Q: What does LDA give for La4Y2O9 [C2/m] (+1.6% biaxial strain in the (001) plane)?
A: The energy relative to the unstrained cell is 2.766 meV/atom and the mean in-plane stress, positive in tension is 1.806 GPa.

Q: What does HSE06@PBE give for a two-dimensional structure of AgInI2?
A: The ionization potential is 5.9 eV.

Q: What does WC give for BeZnSeTe [P3m1] (remark: doubtful; without LO-TO splitting)?
A: The highest zone-center phonon frequency is 502 cm⁻¹.

Q: What does PBE give for orthorhombic W2MoSi6 [C222] (-0.5% strain applied along the [001] axis) (remark: doubtful: it includes the strain energy of another functional's geometry)?
A: The energy relative to the unstrained cell is 1.157 meV/atom.

Task: estimate the MACE-MPA-0 (machine-learned potential) result for hexagonal Li2CSe3 [P63/mcm] (remark: doubtful: it relaxed to a cell whose proportions differ from the given one's by over 8%).
Answer: bulk modulus 31 GPa

Task: estimate the PBE result for Ti2PtNiSi4 [Pm] (+0.5% biaxial strain in the (010) plane).
Answer: volume 15 Å³ per atom

Q: What does r²SCAN give for orthorhombic TiTaVN3 [Imm2]?
A: The formation energy is -1.4 eV per atom.

Q: What does PET-OMat-S (machine-learned potential) give for MgNiO2 [C2/m] (-0.75% biaxial strain in the (001) plane)?
A: The energy relative to the unstrained cell is 1.094 meV/atom and the mean in-plane stress, positive in tension is -2.514 GPa.

Task: estimate the PBE+U result for cochromite (CoCr2O4).
Answer: net magnetic moment 0.4 μB per atom
As measured, CoCr2O4 (Fd-3m) has a saturation moment per atom of 0.01143 μB (normal cubic spinel, single crystal, magnetometry).

Task: estimate the LDA result for CoAuCuIn [F-43m] (-3.6% biaxial strain in the (110) plane).
Answer: net magnetic moment 0.1 μB per atom

Task: estimate the PBE result for ZB InP.
Answer: Poisson's ratio (Hill average) 0.276, Vickers hardness (empirical estimate) 4.730 GPa, longitudinal speed of sound in a polycrystal 4.702 km/s, transverse speed of sound in a polycrystal 2.615 km/s and elastic Debye temperature 291.1 K
Measurements on it find a Poisson's ratio of 0.292 (isotropic average of measured elastic constants), a microindentation hardness of 4.1 GPa, a longitudinal speed of sound of 5.13 km/s, a transverse speed of sound of 3.08 km/s and a Debye temperature of 424 K (zincblende, 200 K, calorimetric).

Task: estimate the r²SCAN result for tetragonal ZnSiP2 [I-42d] (lattice fixed to that of ZnGeP2).
Answer: elastic Debye temperature 508.8 K
Experimentally, unstrained ZnSiP2 (I-42d) has a Debye temperature of 445.2 K (calorimetric, extrapolated to 0 K).

Q: What does r²SCAN give for monoclinic YGaAl2N4 [C2/m] (-0.5% strain applied along the [100] axis)?
A: The mean electron effective mass is 0.48 electron masses.

Task: estimate the PBE+D3(BJ) result for orthorhombic K6Cl5I [Cmmm] (remark: doubtful: it includes the strain energy of another functional's geometry).
Answer: formation energy -2.0 eV per atom

Task: estimate the MACE-MPA-0 (machine-learned potential) result for HfZrO4 [Pc].
Answer: volume 12 Å³ per atom

Task: estimate the r²SCAN result for NaLiAl2O4 [C2221] (remark: doubtful: it includes the strain energy of another functional's geometry).
Answer: formation energy -2.9 eV per atom